First-principles data

SevenNet-0 (machine-learned potential) predicts that Pb3GeSe4 [P4/mmm, No. 123] has a volume of 28.6 Å³/atom.
PET-OMat-S (machine-learned potential) gives Pt3PdGeSi3 [Pm, No. 6] (at 16 GPa) a volume of 14.4 Å³/atom.
Stillinger-Weber (force field) predicts that Hg2SSe [R3m, No. 160] has a volume of 26.6 Å³/atom.
PBEsol predicts that KIn2CSb [P4mm, No. 99] has a volume of 27.3 Å³/atom.
PET-OMAD-S (machine-learned potential) gives In2AsSb [P3m1, No. 156] (at 1.5 GPa) a volume of 30.4 Å³/atom.
PBE+U gives TlV3O2F6 [P21/c] a volume of 13.5 Å³/atom.
PBE predicts that In2GaAlAs4 [P-4m2, No. 115] has a volume of 26.5 Å³/atom.
Experiment gives Na3ScF6 (P21/c) a volume of 13.20 Å³/atom (diffraction). PBE predicts that monoclinic Na3ScF6 has a volume of 13.8 Å³/atom.
PBE+D3(BJ) predicts that In9Ga3Se6TeS5 [P31m, No. 157] has a volume of 27.6 Å³/atom.
PBE+U gives HgInNiO4 [Imma] a volume of 13.3 Å³/atom.
PBEsol predicts that Zr2NiZnAl2 [C2/m, No. 12] has a volume of 16.5 Å³/atom.
MACE-MPA-0 (machine-learned potential) predicts that InScAl2O6 [I-42m] has a volume of 9.9 Å³/atom.
SevenNet-0 (machine-learned potential) predicts that K2TaSbO6 [P4/mmm] (+2% uniaxial strain along [110]) has a volume of 13.3 Å³/atom.
MACE-MPA-0 (machine-learned potential) predicts that Mo2VN3 [Cmc21, No. 36] has a volume of 9.7 Å³/atom.
PBE gives Hf6Co7Zn16 [Fm-3m, No. 225] a volume of 14.6 Å³/atom.
PBEsol gives HfWO5 [Pmma, No. 51] (at 5 GPa) a volume of 12.2 Å³/atom.
vdW-DF gives MgRuP2 [R3m, No. 160] a volume of 22.0 Å³/atom.
BLYP predicts that Hf3ZrO8 [P-42m, No. 111] has a volume of 11.8 Å³/atom.
Experiment gives AgGaTe2 (I-42d) a volume of 29.51 Å³/atom (diffraction). PBEsol predicts that AgGaTe2 [Ama2, No. 40] has a volume of 30.0 Å³/atom.
SevenNet-0 (machine-learned potential) predicts that AlV3O6 [R3, No. 146] (+1.2% uniaxial strain along [0001]) has a volume of 10.3 Å³/atom.
Experiment gives Mo3Pt (Pm-3n) a volume of 15.50 Å³/atom (diffraction). PBEsol predicts that A15 Mo3Pt has a volume of 15.2 Å³/atom.
PBEsol predicts that CrFeHgZn [P4mm] (at 6 GPa) (remark: not the ground state) has a volume of 14.0 Å³/atom.
PET-MAD-S 1.6 (machine-learned potential) predicts that WGeSi [I4mm, No. 107] has a volume of 14.2 Å³/atom.
PET-OMat-S (machine-learned potential) predicts that Bi2FeAlO6 [P4/mmm, No. 123] (at 3 GPa) has a volume of 10.9 Å³/atom.
MACE-MPA-0 (machine-learned potential) predicts that Au2TiMoO6 [P4/mmm, No. 123] has a volume of 12.4 Å³/atom.
MACE-MPA-0 (machine-learned potential) gives MgZnSSe [P3m1, No. 156] a volume of 23.5 Å³/atom.
PBEsol gives MnFeB2 [Pmc21, No. 26] a volume of 8.0 Å³/atom.
Experiment gives La2NiRuO6 (P21/c) a volume of 12.28 Å³/atom (diffraction). PBE+U predicts that La2NiRuO6 [P21/c] has a volume of 12.6 Å³/atom.
PBEsol gives ScCu2PS2 [I4/mmm] (-2% uniaxial strain along [100]) a volume of 17.6 Å³/atom.
PBEsol predicts that BaPd2PAs [P4/mmm] has a volume of 20.8 Å³/atom.
In experiments on ZnS (P63mc), the volume is 19.81 Å³/atom (diffraction). LDA gives wurtzite ZnS [P63mc] (started as wurtzite) a volume of 19.0 Å³/atom.
PBEsol gives Li7NbO6 [R3, No. 146] (+2% biaxial strain in the (0001) plane) a volume of 9.4 Å³/atom.